Zn6SSe2Te3 [Aem2] by PET-MAD-S 1.6+D3(BJ) (machine-learned potential) => volume 25 Å³/atom
Sc2CuGa2 [#38] by r²SCAN => volume 17 Å³/atom
LaScNb2Si2 [#46] by SevenNet-0 (machine-learned potential) (remark: doubtful: it relaxed to a cell whose proportions differ from the given one's by over 8%) => volume 21 Å³/atom
Rh3NiAl6 [#38], external pressure of 4 GPa by r2SCAN+rVV10 => volume 13 Å³/atom
SrLi4Ge3 [#123] by HSE => volume 21 Å³/atom
C5H9NO6S [P-1], +1.5% uniaxial strain along [001] by PET-OMAD-S+D3(BJ) (machine-learned potential) => volume 9 Å³/atom; vs expt.: unstrained C5H9NO6S (P-1): volume 10.08 Å³/atom (295 K, diffraction)
C7H9N [#15], external pressure of 6 GPa by rVV10 => volume 7 Å³/atom; vs expt.: C7H9N (C2/c) at ambient pressure: volume 9.41 Å³/atom (150 K, diffraction)
Ni3Au6Sn2Bi [#156] by GGA-PBEsol => volume 18 Å³/atom
MgCd3S2Se2 [#160], biaxially strained by +1% in the (0001) plane by GGA-PBEsol => volume 21 Å³/atom
Hf4CrC2N3 [#107] by OFR2 (remark: not the ground state; doubtful: the cell isn't fully relaxed) => volume 11 Å³/atom
Sr3TiGeO7 [#107] by r²SCAN => volume 13 Å³/atom
full-Heusler MnFe2Si, biaxially strained by -1.5% in the (001) plane by MS-B86bl => volume 11 Å³/atom; vs expt.: unstrained MnFe2Si (Fm-3m): volume 10.92 Å³/atom (diffraction)
Sc4RhPt2Ga [#166] by r²SCAN => volume 18 Å³/atom
TaNb2Mn3 [P4/mmm] by MACE-MPA-0 (machine-learned potential) => volume 14 Å³/atom
In3Al2Sb3As2 [Cm], -2% biaxial strain in the (001) plane by r²SCAN => volume 29 Å³/atom
Zr2NbSe3Te3 [#156] by rev-vdW-DF2 => volume 26 Å³/atom